Computed values

Mn2SmSi2 (I4/mmm) by DFT (LDA) -> magnetic moment 1.71 μB per atom
V2S5 (Cmmm) by DFT (PBEsol) -> magnetic moment 0.11 μB per atom
Bi2MnTe4, atomically thin sheet by PBE+U -> magnetic moment 0.71 μB per atom
FeVBr6, atomically thin sheet by DFT (PBEsol) -> magnetic moment 0.38 μB per atom
Co7Mo3Nb2W (R3m), +1.5% biaxial strain in the (11-20) plane by DFT (r2SCAN) -> magnetic moment 0.90 μB per atom
NiCoMnGe (F-43m), on the lattice of MnRhNiGe by DFT (PBEsol) -> magnetic moment 1.24 μB per atom; vs experiment: unstrained NiCoMnGe (alloy, Fm-3m): saturation moment per atom = 1.025 μB (5 K, magnetisation isotherm to 50 kOe)
Ni5Pt4Fe2Mn (Pmm2), -1.5% uniaxial strain along [100] by DFT (PBEsol) -> magnetic moment 1.19 μB per atom
ordered VS0.5Se1.5 (P3m1) by DFT (PBEsol) -> magnetic moment 0.27 μB per atom
CoRu2Cu (P-6m2) by DFT (PBEsol) -> magnetic moment 0.32 μB per atom
NiZnO2 (R-3m) by DFT (LDA) -> magnetic moment 0.00 μB per atom
Mn3CdCs4F12 (R-3m) by DFT (r2SCAN) -> magnetic moment 0.25 μB per atom
B2 FeCo (Pm-3m) by WC -> magnetic moment 2.22 μB per atom; vs experiment: saturation moment per atom = 2.35 μB (CuZn type, 0 K, ordered state)
MnS (R-3m), -0.8% uniaxial strain along [0001] by DFT (PBE) -> magnetic moment 0.00 μB per atom
RuTiSr2O6 (I4/m) by vdW-DF -> magnetic moment 0.20 μB per atom
Al12MoCrTi2 (P4/mmm), +2.25% uniaxial strain along [100], other dimensions held by DFT (PBEsol) -> magnetic moment 0.11 μB per atom
tetrataenite (FeNi) by WC -> magnetic moment 1.58 μB per atom; vs experiment: Fe0.5Ni0.5 (alloy, Fm-3m): saturation moment per atom = 1.69 μB (experimental value quoted from Swartzendruber et al.)